DFT results

At the r²SCAN level, monoclinic Zn2Pb5S5Se2 (Cm) shows a conduction-band effective mass of 0.40 m_0.
At the WC level, cubic TaW2Ru (Fm-3m) shows a formation enthalpy of 0.1 eV atom⁻¹.
At the GGA-PBEsol level, orthorhombic Ag2Cu2Al (Imm2) shows a volume per atom of 14 Å^3/atom.
At the r2SCAN+D3(BJ) level, trigonal Ga8Se5S3 (P3m1) (biaxially strained by +1% in the (0001) plane) shows a unit cell dimension a of 3.726 Å, a c-axis lattice parameter of 31.52 Å, a density of 4.595 g cm⁻³, a mean nearest-neighbour (NN) spacing of 2.414 Å, a shortest bond length from S to its first coordination sphere of 2.371 Å and a distance from sulfur to the furthest atom in its first coordination sphere of 2.372 Å.
At the optB86b-vdW level, tetragonal Pb2VO4 (I4/mmm) shows a net magnetic moment μ of 0.1 μB/atom.
According to PET-OMat-S (machine-learned potential), cubic MoCu3S4 (P-43m) has a polycrystalline P-wave velocity of 4.292 km s⁻¹, a polycrystalline transverse sound velocity of 2.457 km s⁻¹ and a ΘD (elastic) of 300.3 K.
According to r2SCAN+D4, hexagonal RbBeAs (P6_3/mmc) has a formation enthalpy of -0.5 eV atom⁻¹.
At the r²SCAN level, Zr5Te4 (I4/m) (-0.8% biaxial strain in the (001) plane) shows a unit cell dimension a of 10.77 Å, a c-axis lattice parameter of 3.905 Å, a density of 7.082 g cm⁻³, a mean nearest-neighbour (NN) spacing of 2.949 Å, a shortest bond length from Te to its first coordination sphere of 2.933 Å and a distance from tellurium to the furthest atom in its first coordination sphere of 3.077 Å. When unstrained Zr5Te4 (I4/m) is measured, a = 10.766, c = 3.842 Å (293 K, diffraction).